| Compound | Symmetry | Case | Theory | Remark | Result | measured |
|---|---|---|---|---|---|---|
| K2GeAs2 | Ibam | - | GLLB-SC | - | reciprocal of the direction-averaged inverse hole effective mass 1.246 m_e | - |
| silver(II) oxide | P4_2/mmc | (001) plane strained biaxially by -0.8% | PBEsol | without LO-TO splitting | highest Γ-point phonon frequency 480 1/cm | - |
| Ti2Nb3N5 | R-3m | external pressure of 20 GPa | PET-OMat-S (machine-learned potential) | - | average volume per atom 10 Å^3/atom | - |
| NdCoNi2B4 | Pm | - | SevenNet-l3i5 (machine-learned potential) | without LO-TO splitting | highest Γ-point phonon frequency 660 1/cm | - |
| Ge2SSe | R-3m | - | PBEsol | without LO-TO splitting | highest Γ-point phonon frequency 198 1/cm | - |
| Pt2GeSi | Pmn2_1 | under uniaxial strain of +0.75% in the [010] direction | PBEsol | - | average volume per atom 16 Å^3/atom | - |
| Rb2SeBr6 | Fm-3m | - | r2SCAN | - | bulk modulus B0 14 GPa | - |
| BeZn3Se4 | P3m1 | - | PBEsol | - | theoretical Eg (direct) 1.666 eV | - |
| S | Pm-3m | +1.5% uniaxial strain along [111], other dimensions held | PET-OMat-S (machine-learned potential) | - | total energy per atom referenced to zero strain 1.444 meV/atom; σ (uniaxial, tension positive) 1.769 GPa | - |
| BaHgOSe | Pm | - | SevenNet-l3i5 (machine-learned potential) | - | heat of formation -1.3 eV/atom | - |
| Sn2Si3 | Cm | (001) plane strained biaxially by +1% | GFN1-xTB (tight binding) | - | average volume per atom 26 Å^3/atom | - |
| NaSnN | P6_3mc | uniaxially strained by -3% along [0001], zero transverse strain | PBEsol | - | static εr 13 | - |
| NbW2CN2 | P-6m2 | (0001) plane strained biaxially by -1.6% | PBEsol | - | lattice parameter along the a axis 2.852 angstrom; lattice parameter c 8.581 angstrom; ρ_calc 13.76 g/cc; average nearest-neighbour interatomic distance 2.172 angstrom; shortest W nearest-neighbour distance 2.162 angstrom; longest W–X distance (X = first-shell neighbor) 2.168 angstrom | - |
| VNiB2 | Pnma | - | PBE | - | heat of formation -0.5 eV/atom | - |
| Tl2PbSnICl5 | Pmmm | on the lattice of Cs2PbSnICl5 | HSE06 | - | theoretical Eg (direct) 1.921 eV | - |
| LaGdCuO4 | I4mm | - | PBEsol | - | average volume per atom 13 Å^3/atom | - |
| monoclinic hafnium oxide | - | - | vdW-DF-cx | - | theoretical bandgap energy 3.9 eV | band gap 5.7 eV (monoclinic) |
| Rb3NbSe4 | I-42m | external pressure of 1.5 GPa | PBE | - | volumetric strain -8.896 % | - |
| In3P2As | P3m1 | - | GFN1-xTB (tight binding) | - | bulk modulus B0 62 GPa | - |
| tetragonal germanium disulfide | I-42d | (110) plane strained biaxially by -0.5% | PBEsol | - | lattice strain perpendicular to the (110) planes 0.539 % | - |
| KLaTiO4 | P4/nmm | (001) plane strained biaxially by +1.6% | HSE06 | - | theoretical bandgap energy 4.0 eV | unstrained KLaTiO4 (P4/nmm): band gap 4.09 eV (powder) |
| NiAgPt2 | P4/mmm | - | LDA | - | average volume per atom 14 Å^3/atom | - |
| aluminum nitride | P6_3/mmc | - | PBE+rVV10L | - | average volume per atom 16 Å^3/atom | AlN (P63mc): volume 10.43 Å³/atom (diffraction) |
| In5Sc3N8 | P-4 | - | LDA | - | theoretical Eg (direct) 1.624 eV | - |